| compound | space group | system | theory | remark | result | expt. |
|---|---|---|---|---|---|---|
| AgNCO | P21/m | Ta substituting for Ag, 1 in 8 | rVV10 | doubtful | calculated widest gap near the Fermi level 0.552 eV | - |
| tetragonal WPt4 | No. 87 | - | optB86b-vdW | doubtful: it includes the strain energy of another functional's geometry | energy of formation -0.28 eV/atom | - |
| BaMgTe2O7 | Ama2 | - | HSE | - | calculated widest gap near the Fermi level 3.813 eV; calculated gap between filled and empty levels 3.813 eV | - |
| (110) tetragonal Cs4KAu5 surface | No. 123 | 11.7 Å slab | WC | - | calculated smallest direct gap 0.475 eV | - |
| (110) orthorhombic Nb2Ni2GeSi surface | No. 26 | 9.8 Å slab | OFR2 | - | density of states within about 0.2 eV of the Fermi level 0.753 states/eV per atom | - |
| Au5Cu3 | P4/mmm | (110) surface, 10.0 Å film | AM05 | doubtful: it includes the strain energy of another functional's geometry | surface energy 1.55 J/m2 | - |
| Sr4Sb2O | I4mm | (100) surface, 4.9 Å film | GGA-PBEsol | - | ionization energy 2.52 eV | - |
| HfTaS3Se | - | 2D slab | HSE | doubtful | work function 5.15 eV | - |
| monoclinic Hf3ZrNi4Ga2Bi2 | No. 5 | - | GGA-PBEsol | - | volume 18.0 Å³/atom | - |
| orthorhombic beryllium silicon nitride | - | substitutional Ti impurity at the Si site (Ti_Si), site fraction 1/8 | r2SCAN+D3(BJ)-ATM | doubtful: it includes the strain energy of another functional's geometry | substitution energy 0.61 eV | - |
| (010) orthorhombic FeIr3Zn2 surface | No. 65 | 6.3 Å slab | r²SCAN | - | surface energy 2.37 J/m2 | - |
| ScAu2Zn | Fm-3m | (110) surface, 9.2 Å film | GGA-PBEsol | - | surface energy 1.22 J/m2 | - |
| TiSi2-type RuAl2 | - | substitutional Na impurity at the Al site (Na_Al), site fraction 1/32 | GGA-PBEsol | - | substitution energy 3.85 eV | - |
| orthorhombic BaYAgSe3 | No. 63 | - | HSE | - | lattice constant a 4.271 Å; lattice constant b 14.22 Å; lattice constant c 10.74 Å; density 5.814 g/cm³; mean distance to the nearest neighbour 2.773 Å; shortest distance between two atoms 2.614 Å | a = 4.239 Å (single crystal, 115 K, single-crystal X-ray diffraction, on the paper's own axes) |
| orthorhombic GaAl3Sb4 | No. 25 | substitutional Te impurity at the Sb site (Te_Sb) (next to 3 Al and 1 Ga), site fraction 1/16 | DFT-LDA | doubtful: it includes the strain energy of another functional's geometry | substitution energy 0.51 eV | - |
| cubic Co8N | No. 225 | - | GGA-PBEsol | - | elastic constant C44 134.0 GPa; largest spin moment on one atom 1.914 μB; Poisson's ratio (Hill average) 0.301; longitudinal speed of sound in a polycrystal 6.664 km/s; transverse speed of sound in a polycrystal 3.556 km/s; elastic Debye temperature 550.7 K | - |